First-principles data

H3CO–Si–Si(CH2)–CH3 dimer structure (applied strain: +1%); Quantum ESPRESSO (PBE, equivalent core); left-atom Si 2p core level shift: 0.86 eV; Si 2p core-level shift of the right atom: 0.17 eV
tetragonal LaCuAs2 [No. 139]; r2SCAN; formation energy: -0.99 eV/atom
tetragonal Ba4NTe2F [No. 99]; r2SCAN+rVV10; volume per atom: 32.4 Å^3/atom
tetragonal RhCuAs [No. 129]; r2SCAN; formation energy: -0.17 eV/atom
Nd4Ti3O12 [R-3]; r2SCAN; shear modulus: 88 GPa; Young modulus: 227 GPa
Ca2SiO4 [P21/c]; r2SCAN; volume per atom: 12.3 Å^3/atom [expt.: volume 14.02 Å³/atom (298 K, diffraction)]
hexagonal BaNiAs [No. 194]; PBE; volume per atom: 24.3 Å^3/atom
Ba3Nd8CdPd4O20 [I4]; r2SCAN; formation energy: -2.72 eV/atom